Computed values

Formula  Symmetry  Case  Functional  Remark  Result  measured
GaAlBAs<sub>3</sub>  Imm2  (100) slab, 9.4 Å film  r²SCAN+D3(BJ)  -  electron affinity (EA) 4.79 eV  -
Y3ScAg2  P4/mmm  (101) surface, 6.8 Å film  LDA  -  D(E) averaged from about 0.2 eV below to about 0.2 eV above E<sub>F</sub> 1.392 states/eV per atom  -
BaInP  P4/nmm  -  PET-OMAD-S (machine-learned potential)  -  bulk modulus B 32 GPa  -
BaPtTe  P6<sub>3</sub>/mmc  (11-20) slab, 9.2 Å film  MGGAC  -  electron affinity (EA) 3.08 eV  -
Ca<sub>4</sub>GeTe<sub>4</sub>Se  I4  -  r2SCAN  -  hole effective mass (harmonic mean over directions) 0.722 m0; enthalpy of mixing ΔH<sub>mix</sub> from the I4 end members Ca<sub>4</sub>GeSe<sub>5</sub> and Ca<sub>4</sub>GeTe<sub>5</sub> 10.98 meV atom⁻¹  -
Ti<sub>2</sub>Nb<sub>5</sub>Mo  I4/mmm  -  r²SCAN+D3(BJ)-ATM  -  D(E) averaged from about 0.2 eV below to about 0.2 eV above E<sub>F</sub> 1.455 states/eV per atom  -
Cd<sub>3</sub>ZnSTe<sub>3</sub>  R3m  (11-20) slab, 6.6 Å film  HSE12  -  electron affinity (EA) 3.43 eV  -
CdHg<sub>3</sub>Se<sub>2</sub>Te<sub>2</sub>  R3m  -  MACE-MPA-0 (machine-learned potential)  -  Hill shear modulus 13.86 GPa; E<sub>Hill</sub> 37.03 GPa; elastic constant C<sub>11</sub> 61.42 GPa; elastic constant C<sub>12</sub> 28.80 GPa; elastic constant C<sub>13</sub> 23.23 GPa; elastic constant C<sub>33</sub> 64.38 GPa  -
HfSn<sub>3</sub>S<sub>8</sub>  Pm  substitutional indium on the tin site (In<sub>Sn</sub>) (site 2 of 3), 1 in 6  HSE06+D3(BJ)  doubtful: it includes the strain energy of another functional's geometry  energy of substitution 1.02 eV  -
Ta<sub>3</sub>SiGe<sub>4</sub>  P-43m  -  HSE06  doubtful: it includes the strain energy of another functional's geometry  formation energy 0.93 eV/atom  -
InBi<sub>4</sub>Te<sub>7</sub>  P-3m1  -  r²SCAN+D3(BJ)  -  D(E) averaged from about 0.4 eV below to about 0.4 eV above E<sub>F</sub> 0.209 states/eV per atom  -
strontium monoaluminate  C2  -  LDA  doubtful: it includes the strain energy of another functional's geometry  formation energy -3.32 eV/atom  SrAl2O4 (P21): formation enthalpy = -3.4654 eV/atom (298 K)
SrLa<sub>2</sub>SnO<sub>6</sub>  P2<sub>1</sub>/c  substitutional niobium on the tin site (Nb<sub>Sn</sub>), 1 in 4  HSE06  -  energy of substitution -3.12 eV  -
BeCdHgS<sub>3</sub>  P3m1  (11-20) slab, 3.9 Å film  PBEsol  -  surface energy γ 0.19 J/m2  -
PdBiAs  P2<sub>1</sub>3  (001) slab, 9.5 Å film  r²SCAN+SOC  -  D(E) averaged from about 0.2 eV below to about 0.2 eV above E<sub>F</sub> 0.407 states/eV per atom  -
AlB2-type yttrium diboride  -  substitutional chromium on the yttrium site (Cr<sub>Y</sub>), 1 in 8  PBEsol  -  energy of substitution 1.45 eV  -
Al8Si  I4/mmm  (101) surface, 10.8 Å film  r2SCAN  -  nearest-neighbor distance averaged over all atoms 2.761 Å; film thickness (nucleus to nucleus) 9.659 Å; min. internuclear distance 2.727 Å  -
MgCd4S5  I-4m2  neutral S vacancy (site 2 of 3), 30-atom cell  HSE06  -  theoretical widest band gap in the vicinity of the Fermi level 2.372 eV; theoretical highest occupied to lowest unoccupied eigenvalue gap 2.372 eV  -
CaAgAsO4  I-4  (100) surface, 8.4 Å film  PBEsol  -  surface energy γ 0.48 J/m2  -
elemental silver  Fm-3m  substitutional rhenium atom (Re<sub>Ag</sub>), 1 in 27  r2SCAN  doubtful  energy of substitution 3.42 eV  -
Li2RaGeSe4  I-42m  (100) surface, 10.5 Å film  PBEsol  -  VBM depth below vacuum 5.75 eV  -
MnSn2  I4/mcm  Y substituting for Sn, 1 in 16  PBEsol+DMFT  -  largest long-lived d-shell local moment in the paramagnetic state 3.269 μB; largest instantaneous d-shell magnetic moment 3.475 μB  -
V2Rh3  Immm  (001) surface, 13.7 Å film  PBEsol  -  surface energy γ 2.46 J/m2  -
Hf<sub>3</sub>Cu<sub>6</sub>Ga<sub>5</sub>  C2/m  neutral vacant copper site (Va<sub>Cu</sub>) (6-fold site), 28-atom cell  HSE06  -  D(E) averaged from about 0.4 eV below to about 0.4 eV above E<sub>F</sub> 0.275 states/eV per atom  -
CuBi  -  2D sheet  r²SCAN+SOC  -  work function φ 3.75 eV  -
LiHg2TlS4  I-42m  P substituting for S, 1 in 16  HSE06  -  theoretical widest band gap in the vicinity of the Fermi level 1.051 eV; theoretical highest occupied to lowest unoccupied eigenvalue gap 0.000 eV  -
Ni<sub>2</sub>As  Fm-3m  substitutional iron on the nickel site (Fe<sub>Ni</sub>), 1 in 16  HSE06  -  maximum site-projected spin moment 3.224 μB  -
nickel(II) dicyanamide  P4<sub>2</sub>/mnm  -  TASK  -  maximum site-projected spin moment 1.694 μB  NiC4N6 (Pnnm): ordered moment = 2.21 μB (for Ni, neutron powder diffraction)
Cs<sub>2</sub>AgAs  Cmcm  -  HSE06  -  theoretical widest band gap in the vicinity of the Fermi level 1.656 eV; theoretical highest occupied to lowest unoccupied eigenvalue gap 1.656 eV  -
RhZn<sub>2</sub>Al<sub>6</sub>  P-62m  -  PBEsol  -  min. optical phonon freq. at Γ (imag. as negative) 82.02 cm⁻¹  -
WSi<sub>2</sub>C<sub>3</sub>  Imm2  (010) slab, 19.1 Å film  r²SCAN+SOC  -  work function φ 5.33 eV  -
K<sub>2</sub>CuVS<sub>4</sub>  Fddd  -  r2SCAN  -  average volume per atom 24.8 A^3/atom  -